r2SCAN+D3(BJ) gives SiH3F (P21/c) a volume of 12.6 Å³/atom.
HISS predicts that MnAuNiAl (Pmmm, #47) (remark: not the ground state; doubtful: it relaxed to a cell whose proportions differ from the given one's by over 8%) has a volume of 14.8 Å³/atom.
r²SCAN predicts that Cu9Zn2Ge (P4/mmm, #123) has a volume of 12.1 Å³/atom.
PBE+U predicts that CoZn2Se2O9 (P21/m, #11) has a volume of 14.1 Å³/atom.
PBEsol gives CdMgSeTe (Pmn21) a volume of 30.1 Å³/atom.
MACE-MPA-0 (machine-learned potential) predicts that WPd8 (I4/mmm, #139) has a volume of 15.4 Å³/atom.
rev-vdW-DF2 predicts that InGa7Se7S (P3m1) (at 1.5 GPa) has a volume of 24.0 Å³/atom.
PBEsol gives RbNa2AgO2 (I4/mmm, #139) a volume of 18.0 Å³/atom.
WC gives Ta7Ni (Im-3m, #229) a volume of 16.8 Å³/atom.
PET-OMat-S (machine-learned potential) gives Ni2CdZn2Se5 (I-4m2) a volume of 22.7 Å³/atom.
r²SCAN gives MgAg2MnO4 (P2/m) (-1.5% biaxial strain in the (001) plane) a volume of 11.5 Å³/atom.
PBEsol gives ZrTaV4 (I-4m2, #119) a volume of 15.2 Å³/atom.
PBEsol predicts that NbMn2Ga (Fm-3m, #225) (spins ferromagnetic) has a volume of 12.9 Å³/atom.
PET-OMAD-S (machine-learned potential) predicts that Ir4Rh4Zn4Al3Ga (P-42m, #111) has a volume of 13.2 Å³/atom.
EAM (force field) predicts that Fe3CoAl4 (P4/mmm, #123) (at 2 GPa) has a volume of 13.0 Å³/atom.
PBEsol gives Fe8Zn (I4/mmm, #139) a volume of 11.3 Å³/atom.
PET-MAD-S 1.6 (machine-learned potential) predicts that U4B3C5 (Pmm2, #25) has a volume of 11.4 Å³/atom.
r²SCAN gives HgCu4S5 (I-4, #82) a volume of 18.7 Å³/atom.
PBEsol predicts that AgFe2SbTe4 (I-42m, #121) (remark: not the ground state; doubtful: two programs disagree under PBEsol) has a volume of 29.0 Å³/atom.
Experiment gives Y2O3 (Ia-3) at ambient pressure a volume of 14.90 Å³/atom (295 K, diffraction). CHGNet 0.3.0 (machine-learned potential) predicts that Gd2S3-type Y2O3 (Pnma) (at 2.5 GPa) has a volume of 12.9 Å³/atom.
PBEsol gives Ba2ScTaO6 (P4/mmm, #123) (-1.5% uniaxial strain along [001]) a volume of 13.7 Å³/atom.
PBEsol predicts that Zn4SSeTe2 (I-42m, #121) has a volume of 24.1 Å³/atom.
PBEsol gives Mg3AuAg2 (P4/mmm, #123) a volume of 17.5 Å³/atom.
r²SCAN gives SiGe3N4O2 (P1, #1) (+3% biaxial strain in the (001) plane) a volume of 13.9 Å³/atom.